Calculated properties

* Pb6STe5 (P-1), neutral S on the Te site (site 3 of 3), simulation box of 24 atoms: HISS calculated widest gap near the Fermi level 1.295 eV, calculated gap between filled and empty levels 1.295 eV
* GaAl3As3Sb (Amm2), Be substituting for Al (next to 2 As and 2 Sb), 1 in 12: DFT-HSE06 calculated widest gap near the Fermi level 0.609 eV, calculated gap between filled and empty levels 0.000 eV
* Al7As5Sb2 (R3m): DFT-HSE06 calculated widest gap near the Fermi level 1.098 eV, calculated gap between filled and empty levels 1.098 eV
* FNa3Te (Pm-3m), S substituting for Te, 1 out of 8: DFT-r2SCAN calculated widest gap near the Fermi level 3.000 eV, calculated gap between filled and empty levels 3.000 eV
* NaSrAs (F-43m), neutral Li interstitial, 24-atom cell: r2SCAN+D4 (remark: doubtful: the moment doesn't fit the electron count, so bands are partly filled on this k-mesh) calculated widest gap near the Fermi level 1.277 eV, calculated gap between filled and empty levels 0.000 eV
* YF3 (P-3c1): DFT-HSE06 calculated widest gap near the Fermi level 10.02 eV, calculated gap between filled and empty levels 10.02 eV
* BaCo3NiO8 (R-3m), Ir substituting for Ni, 1 out of 4: DFT-HSE06 calculated widest gap near the Fermi level 0.814 eV, net spin moment of the cell 5 μB, largest spin moment on one atom 0.839 μB
* Al2MgO4 spinel, Zn substituting for Al, 1 out of 16: DFT-r2SCAN calculated widest gap near the Fermi level 5.322 eV, calculated gap between filled and empty levels 0.000 eV
* K2LiGaF6 (Fm-3m), Sr substituting for K, 1 in 6: DFT-r2SCAN calculated widest gap near the Fermi level 5.228 eV, calculated gap between filled and empty levels 0.313 eV
* Sr2SnO4 (Cmce): DD-RSH-CAM calculated widest gap near the Fermi level 6.257 eV, calculated gap between filled and empty levels 6.257 eV [experiment: optical gap = 4.6 eV (roughly, at an unstated temperature, by optical absorption)]
* Br4HgPb2 (C2/m), neutral Pb monovacancy, simulation box of 35 atoms: DFT-HSE06 calculated widest gap near the Fermi level 2.198 eV, calculated gap between filled and empty levels 2.198 eV
* tetragonal zircon BiO4V (I41/amd), Ag substituting for Bi, 1 out of 8: r2SCAN+SOC calculated widest gap near the Fermi level 2.257 eV, calculated gap between filled and empty levels 0.310 eV
* AsGaInSb (Cm): PBE0 (remark: doubtful) calculated widest gap near the Fermi level 0.510 eV, calculated gap between filled and empty levels 0.510 eV
* As4Ga3In (P3m1): DFT-HSE06 calculated widest gap near the Fermi level 0.770 eV, calculated gap between filled and empty levels 0.770 eV [experiment: In0.25Ga0.75As (alloy, F-43m): band gap = 1.18 eV (film, strained on GaAs, optical measurement)]
* MnNaO4 (P21/c), Fe substituting for Mn, 1 out of 4: DFT-HSE06 calculated widest gap near the Fermi level 2.234 eV, calculated gap between filled and empty levels 2.234 eV, net spin moment of the cell 1 μB, largest spin moment on one atom 1.082 μB
* Cd4Hg2Se3Te3 (P3m1), neutral Te on the Se site (site 1 of 3), simulation box of 36 atoms: DFT-HSE06 calculated widest gap near the Fermi level 0.427 eV, calculated gap between filled and empty levels 0.427 eV
* YCuO3 (Pnma), Ba substituting for Y, 1 in 8: DFT-r2SCAN calculated widest gap near the Fermi level 0.241 eV, calculated gap between filled and empty levels 0.000 eV
* Bi2S2Se, neutral Se monovacancy in a sheet, simulation box of 35 atoms: DFT-HSE06 calculated widest gap near the Fermi level 0.939 eV, calculated gap between filled and empty levels 0.883 eV
* Ag2CdGeTe4 (I-4), neutral Ge on the Cd site, simulation box of 32 atoms: LAK (remark: doubtful) calculated widest gap near the Fermi level 0.235 eV
* In2Ga4BP7 (Cm): DFT-HSE06 calculated widest gap near the Fermi level 1.485 eV, calculated gap between filled and empty levels 1.485 eV
* ClCs4I3 (Cmmm), Ba substituting for Cs (next to 1 Cl and 5 I), 1 out of 16: DFT-HSE06 (remark: doubtful: the moment doesn't fit the electron count, so bands are partly filled on this k-mesh) calculated widest gap near the Fermi level 4.554 eV, calculated gap between filled and empty levels 0.000 eV, net spin moment of the cell 0.686 μB, largest spin moment on one atom 0.039 μB
* Sr2Hf3O8 (C2/m), Se substituting for O (site 2 of 3), 1 in 16: DD-RSH-CAM calculated widest gap near the Fermi level 6.046 eV, calculated gap between filled and empty levels 6.046 eV
* GeSi5 (P2): SCAN calculated widest gap near the Fermi level 0.708 eV, calculated gap between filled and empty levels 0.708 eV
* F8SiZn2 (C2/m), S substituting for F (2-fold site), 1 out of 24: DFT-HSE06 (remark: doubtful) calculated widest gap near the Fermi level 3.053 eV
* CaGeO3 perovskite (Pnma), Ni substituting for Ge, 1 out of 8: DD-RSH-CAM calculated widest gap near the Fermi level 4.449 eV, calculated gap between filled and empty levels 4.449 eV
* AlF6MnTl (P312): DFT-HSE06 calculated widest gap near the Fermi level 5.451 eV, calculated gap between filled and empty levels 5.451 eV, largest spin moment on one atom 4.465 μB
* BBa2BrO3 (P-3m1), Al substituting for B, 1 out of 6: DFT-HSE06 calculated widest gap near the Fermi level 4.786 eV, calculated gap between filled and empty levels 4.786 eV
* BaCl2O6 (Fdd2): DFT-HSE06 calculated widest gap near the Fermi level 7.278 eV, calculated gap between filled and empty levels 7.278 eV
* MgCd5Te6 (R3): DFT-PBEsol calculated widest gap near the Fermi level 0.944 eV, calculated gap between filled and empty levels 0.944 eV
* O7RuY3 (C2221), Co substituting for Ru, 1 out of 4: r2SCANh (remark: not the ground state; doubtful) calculated widest gap near the Fermi level 1.274 eV
* Mo2S7TeW2 (Pm), Br substituting for Te, 1 out of 4: HSE06+D3(BJ) calculated widest gap near the Fermi level 1.234 eV, calculated gap between filled and empty levels 0.000 eV
* Br2ClCs4H (P2/m), neutral Br on the Cl site, simulation box of 32 atoms: SG4 calculated widest gap near the Fermi level 3.281 eV, calculated gap between filled and empty levels 3.281 eV